orthorhombic GdCu3O3 [Pccn, #56] by r²SCAN => magnetization M 0.00 Bohr magnetons per atom
ZnTeO3 [R-3] by r2SCAN+rVV10 => magnetization M 0.00 Bohr magnetons per atom
tetragonal ZnCoO2 [I-42d, #122] by r2SCAN+U => magnetization M 0.00 Bohr magnetons per atom
orthorhombic Na3AgPd2Te4 [Pmn2_1, #31] by r2SCAN+rVV10 => volume 25.8 Å³ per atom
orthorhombic NiInGe [Pbcm, #57] by r²SCAN => volume 17.1 Å³ per atom
orthorhombic yttrium orthophosphate [Pnma, #62] by r²SCAN => volume 15.2 Å³ per atom; vs expt.: YPO4 (I41/amd): volume 11.87 Å³/atom (diffraction)
NiAs-type nickel bismuthide by r2SCAN+rVV10 => D_calc 11.73 g/cc, cohesive energy Ec 3.73 eV atom⁻¹, density of states at the Fermi energy 0.615 per eV per atom
TlIn3S5 [P21/m] by HSE06 => computed minimum direct energy gap 2.22 eV, computed SOC-corrected band gap 2.19 eV
tetragonal ordered PtHg0.5Cd0.5 [P4/mmm, #123] by r²SCAN => volume 17.3 Å³ per atom
SrAgTiNbO6 [R3] by r²SCAN => elastic shear modulus 46.2 GPa, Young's modulus E 125 GPa
orthorhombic nickel rhodite [Imma, #74] by r2SCAN+U => elastic shear modulus 51 GPa, Young's modulus E 142 GPa
rhombohedral MgPd6Ga8 [R-3, #148] by r²SCAN => volume 16.3 Å³ per atom
monoclinic Mg2ZrCr [P2_1/m, #11] by r²SCAN => volume 21.0 Å³ per atom
tetragonal Al2IrO6 [P4_2/mnm, #136] by r²SCAN => magnetization M 0.00 Bohr magnetons per atom
Cs2NiFeO4 [P2221] by the RPA on the spins' coupling (on r2SCAN+U's orbitals) => FM stabilisation energy in the random-phase approximation (RPA) -346 meV per magnetic atom
tetragonal Y2Fe2O5F2 [I4_1/amd, #141] by r²SCAN => site magnetic moment (max.) 3.82 μ_B, magnetization 0.00 T, energy by which FM order is favored over the best competing order -197 meV per magnetic atom